DFT results

* InCTe (space group P-6m2), temperature: 300: Boltzmann equation in r²SCAN+rVV10 mean phonon Γ/ω at 300 K (r2SCAN BTE) 1.00 %, relative coherence contribution to the lattice thermal conductivity at 300 K (BTE, r2SCAN) 1.00 %
* PrK<sub>2</sub>SbS<sub>4</sub> (space group C2): r²SCAN (remark: 4f levels left out) calculated smallest valence-to-conduction band separation at the same k-point 2.63 eV, calculated band gap including spin-orbit coupling 2.15 eV
* CeCo4B4-type Rh<sub>4</sub>YB<sub>4</sub>: r²SCAN bulk modulus B 243 GPa
* GaCo<sub>4</sub>Fe<sub>3</sub> (space group R-3m): r²SCAN largest atomic magnetic moment 3.06 μB, saturation magnetization 1.91 T, Fermi-level spin polarization magnitude 100 %, FM stabilisation energy against the most favourable competing order 85 meV per magnetic atom
* MgNiP2O7 (space group P1): r²SCAN+U (remark: the magnetic order is undecided) largest atomic magnetic moment 1.74 μB
* CuAu2TaTe4 (space group P-42m): r²SCAN ΔE vs. competing phases -4 meV/atom
* In<sub>4</sub>As<sub>3</sub>P (space group Pmm2): r²SCAN, of the electrons alone, at long wavelengths double refraction 0.021, refraction index 3.474
* Ti<sub>3</sub>ZnO<sub>7</sub> (11-20) (space group R3): r²SCAN E<sub>surf</sub> 0.95 J/m²
* half-Heusler SnNiZr: r²SCAN+rVV10 G-modulus 83 GPa, E 207 GPa [experimental value: shear modulus 85 GPa (half-Heusler, isotropic polycrystal, printed as c44, RUS), Young's modulus 187.7 GPa (half-Heusler, polycrystal, hot-pressed, RUS)]
* K2TeSe (space group Pnma): r²SCAN with independent particles and HSE06's gap, at long wavelengths independent-particle birefringence Δn in the long-wavelength limit 0.858, zero-frequency IPA refractive index n(0) 2.41
* orthorhombic TaLaO<sub>4</sub>: r²SCAN G-modulus 71.7 GPa, E 184 GPa
* Co<sub>4</sub>W<sub>2</sub>Ti<sub>2</sub>CaNaGeAs<sub>5</sub> (space group Pm): r²SCAN formation enthalpy -0.48 eV atom⁻¹
* CuBS (space group R3m): DD-r²SCANH with spin-orbit coupling calculated energy band gap 0.66 eV
* Be<sub>5</sub>ZnMg<sub>6</sub>Si<sub>6</sub>O<sub>24</sub> (space group P1): HSE calculated energy band gap 6.53 eV
* Ga<sub>16</sub>Zn<sub>5</sub>O<sub>2</sub>N<sub>18</sub> (100) (space group Cm): r²SCAN E<sub>surf</sub> 0.64 J/m²
* Y<sub>2</sub>O<sub>3</sub> (space group R-3c), temperature: 300: HSE phonon thermal conductivity in the direction of highest conductivity at 300 K from HSE06 Boltzmann transport calculations 13.36 W/m·K, κ<sub>L</sub>,avg (300 K, isotopically pure, BTE, HSE06) 13.07 W/m·K, four-phonon scattering fraction for heat-carrying phonons at 300 K (BTE, HSE06) 3.3 %, phonon MFP at 50% of cumulative κ<sub>L</sub> at 300 K from the HSE06 Boltzmann transport equation 94.9 nm, aa component of the lattice thermal conductivity tensor at 300 K (phonon Boltzmann equation, DFT-HSE06) 13.36 W/m·K, HSE06 phonon thermal conductivity in the b direction at 300 K from Boltzmann transport theory 13.36 W/m·K [experimental value: Y2O3 (Ia-3): thermal conductivity 14.8 W/(m K) (polycrystal, 99.99% dense, 295 K, laser flash)]
* Ti4N3 (space group C2/m), (101) surface: r²SCAN E<sub>surf</sub> 1.82 J/m²
* Cd<sub>3</sub>HgSe<sub>4</sub> (space group Pmn2<sub>1</sub>): HSE calculated smallest valence-to-conduction band separation at the same k-point 1.14 eV
* VCu<sub>3</sub>TeS<sub>3</sub> (space group R3m), element: Cu: harmonic phonons in HSE06 (as a correction to r²SCAN's) HSE06 rms displacement of Cu along one axis at 0 K 0.0505 Å, HSE06 rms displacement of Cu along one axis at 298 K 0.119 Å
* MgNaBr<sub>3</sub> (space group R-3): r²SCAN+rVV10 ρ 3.56 g cm⁻³, ΔE vs. competing phases 23 meV/atom, cohesive energy 3.20 eV atom⁻¹
* V<sub>4</sub>TaC<sub>5</sub> (310) (space group I4/m): r²SCAN workfunction 4.08 eV
* spinel Ni<sub>2</sub>GeO<sub>4</sub>: r²SCAN+U volume per atom 10.0 Å³/atom
* KLi<sub>11</sub>B<sub>2</sub>P<sub>6</sub>O<sub>16</sub> (space group Imm2): r²SCAN+rVV10 net magnetization 0.00 Bohr magnetons per atom
* murdochite-type Cu<sub>6</sub>PbO<sub>8</sub>: r²SCAN+U G-modulus 42 GPa, E 116 GPa
* MnSb<sub>7</sub> (space group R-3m): r²SCAN spectral bandwidth of optical hyperbolicity 0.00 eV, C*<sub>ab</sub> 1, CIELAB L* 94, a* (CIE 1976 L*a*b*) -1, b* -1, lowest of the three principal plasma energies 5.42 eV
* VSiO3 (space group R-3), temperature: 300: r²SCAN+U (remark: without scattering by spins) lattice thermal conductivity along the most conductive direction at 300 K (BTE, r2SCAN+U) 33.04 W/m·K, directionally averaged isotopically pure lattice thermal conductivity κ<sub>lat</sub> at 300 K from the Boltzmann transport equation with r²SCAN+U 32.57 W/m·K, r2SCAN+U phonon thermal conductivity in the a direction at 300 K from Boltzmann transport theory 33.04 W/m·K, lattice thermal conductivity along the b axis at 300 K (BTE, r2SCAN+U) 33.04 W/m·K, r²SCAN+U Boltzmann transport lattice thermal conductivity κ<sub>lat</sub> along [001] at 300 K 31.38 W/m·K
* NiSiP (space group P2<sub>1</sub>3): r²SCAN net magnetization 0.00 Bohr magnetons per atom
* Tc<sub>3</sub>N (space group P6<sub>3</sub>/mmc): r²SCAN formation enthalpy -0.15 eV atom⁻¹
* AlCoO<sub>3</sub> (space group R-3): r²SCAN+U ρ 5.21 g cm⁻³, ΔE vs. competing phases 48 meV/atom
* AuZnPS<sub>4</sub> (space group I-4): r²SCAN+rVV10 calculated energy band gap 1.89 eV
* V<sub>9</sub>CN<sub>8</sub> (space group P-6m2): r²SCAN net magnetization 0.00 Bohr magnetons per atom
* orthorhombic Ni<sub>2</sub>La<sub>3</sub>O<sub>7</sub> (space group Cmcm): r²SCAN+U formation enthalpy -2.81 eV atom⁻¹